formula	symmetry	system	lab value	functional	remark	result
cubic CdS	F4̄3m	[110]–[001] shear strain: +2.25%	unstrained CdS (wurtzite, P63mc): hole mass 0.8 m_e	r2SCAN+D4	-	orientationally averaged effective hole mass (harmonic average) 0.384 m₀; strain energy per atom 1.015 meV atom⁻¹; stress in shear 0.573 GPa
Ni₂Sc₇Te₂	Imm2	uniaxial [100] strain of +3%	-	DFT-PBEsol	-	volume per atom 21 Å³ per atom
FeCo7	Fm-3m	-1% biaxial strain in the (001) plane	-	DFT-PBEsol	-	D(E) averaged from about 0.2 eV below to about 0.2 eV above EF 1.061 states/eV per atom; spin polarization ratio near the Fermi energy -65.74 %; maximum site-projected spin moment 2.470 μB; E_MAE (easy axis > 0) -0.003 meV atom⁻¹; E_MCA/V (easy axis positive) -0.051 MJ/m³; orbital part of the moment on the most strongly magnetic element 0.049 μB
Ni₃Rh₂	Immm	+1.5% biaxial strain in (001), no Poisson relaxation	-	DFT-PBEsol	-	avg. NN distance rNN 2.536 Å; shortest center-to-vertex distance in the Ni coordination polyhedron 2.527 Å; distance from nickel to the furthest atom in its first coordination sphere 2.640 Å
C₃H₆O	P2₁/c	under an applied pressure of 3 GPa	-	DFT (LDA)	-	orientationally averaged effective hole mass (harmonic average) 3.864 m₀
Lu3GaO	Pm-3m	-	-	PBEsol+SOC	-	D(E) averaged from about 0.2 eV below to about 0.2 eV above EF 0.576 states/eV per atom
Ba2Sc2O5	Pbam	at 4 GPa	-	PET-OMat-S (machine-learned potential)	-	volume per atom 16 Å³ per atom
Mg₃Nb₂O₈	C2/m	-	-	HSE06+BSE	-	binding energy E_bind of the lowest momentum-direct exciton 1.688 eV; energy of the lowest optically active exciton 4.698 eV; E_onset (α = 10 μm⁻¹) 5.256 eV; R(589 nm) 10.71 %; refractive index at a wavelength of 589 nm 1.973
Li3YSb2	P-3m1	-	-	DFT (r2SCAN)	doubtful: the gap is so narrow that the bands may be crossed or inverted	computed smallest direct gap 1.140 eV
Ag₆AsPS₆	R3	-	-	DFT-PBEsol	-	average electron effective mass 0.45 m₀
Co₆Pd₂SbSn₃	Pmm2	-	-	MACE-MPA-0 (machine-learned potential)	-	lowest optical phonon frequency at Γ (imaginary shown as negative) 38.82 cm^-1
MgCrMn2B4	Pmmm	-	-	OFR2	-	computed bandgap 0.0 eV
CuLa₂Ni	Amm2	[100]–[001] shear strain: +4.5%	-	DFT (r2SCAN)	-	D(E) averaged from about 0.2 eV below to about 0.2 eV above EF 0.894 states/eV per atom; mean magnitude of the group velocity on the Fermi surface 3.273 10⁵ m/s; strain energy per atom 2.042 meV atom⁻¹; stress in shear 0.629 GPa
C₆H₁₂N₃OP	R3m	under an applied pressure of 2 GPa	-	DFT (r2SCAN)	-	average electron effective mass 0.96 m₀
C₂₆H₂₆Br₂N₂Te₃	P1̄	-	-	DFT (LDA)	doubtful: it includes the strain energy of another functional's geometry	heat of formation 0.0 eV per atom
CaMnAlIn2	P4/mmm	-	-	optB86b-vdW+U	not the ground state; doubtful	D(E) averaged from about 0.2 eV below to about 0.2 eV above EF 0.392 states/eV per atom
K	Im3̄m	-	volume 75.62 Å³/atom (diffraction)	DFT (r2SCAN)	-	volume per atom 76 Å³ per atom
beta-B₂BaO₄	-	uniaxial [0001] strain of +2%	-	DFT (r2SCAN)	-	mean transverse normal strain -0.268 %
Ag₁₂Al₅Zn	P6̄2m	-	-	DFT (r2SCAN)	doubtful: the k-mesh, or the interpolation on it, may be too coarse	cell parameter a 7.714 Å; length of lattice vector c 5.721 Å
Cu3ZnAl2	P4/mmm	-	-	TM	-	D(E) averaged from about 0.2 eV below to about 0.2 eV above EF 0.212 states/eV per atom
BeMnTe₂	I4̄2d	-	-	DFT-PBEsol	-	magnetization M 0.0 μB per atom
Ba2MgS2Br2	I4/mmm	+3.6% biaxial strain in the (001) plane	-	DFT (r2SCAN)	-	volume per atom 31 Å³ per atom
Co₃Cu₅	P4mm	-	-	DFT-PBEsol	-	calculated density 9.257 g/cm3; avg. NN distance rNN 2.451 Å; cell parameter a 3.546 Å; length of lattice vector c 7.055 Å; avg. NN distance at the Co site (12 neighbors) 2.485 Å
ReTaTe₄	Pmma	-	-	r2SCAN+rVV10	-	volume per atom 26 Å³ per atom
BCoMgMn₂	P4/mmm	-	-	PET-OMat-S (machine-learned potential)	without LO-TO splitting	highest phonon wavenumber at q = 0 (without LO–TO splitting) 691 cm^-1
HfLaNbO₆	P312	-	-	MACE-MPA-0 (machine-learned potential)	-	lowest optical phonon frequency at Γ (imaginary shown as negative) 52.31 cm^-1
BrI₂NbO	C2/m	-	-	HSE06+D3(BJ)	-	computed bandgap 1.4 eV
Co₂Fe₉Pd	P4/mmm	-	-	SevenNet-0 (machine-learned potential)	-	elastic stiffness constant C44 69.84 GPa; Poisson's ratio from the Hill-averaged bulk and shear moduli 0.431; longitudinal wave speed cL in a polycrystal 5.859 km s⁻¹; S-wave velocity of the polycrystalline material 2.033 km s⁻¹; Debye temperature ΘD from the average sound velocity 300.0 K
Ba₂In₇Sn	P4̄m2	-1.5% strain along [110], no Poisson relaxation	-	DFT-PBEsol	-	strain energy per atom 1.594 meV atom⁻¹; applied uniaxial stress (σ > 0 for tension) -1.054 GPa
HfNTi₂	Cmc2₁	-	-	PBEsol+DMFT	-	largest paramagnetic-state d-shell local moment at long times 0.146 μB; maximum equal-time d-shell moment 1.613 μB; quasiparticle mass renormalization 1.170
InGa2Sc3N6	Amm2	-	-	hybrid DFT (HSE06)	-	computed bandgap 1.4 eV
C₇H₈Te	P2₁	-	-	rVV10	doubtful	average electron effective mass 1.91 m₀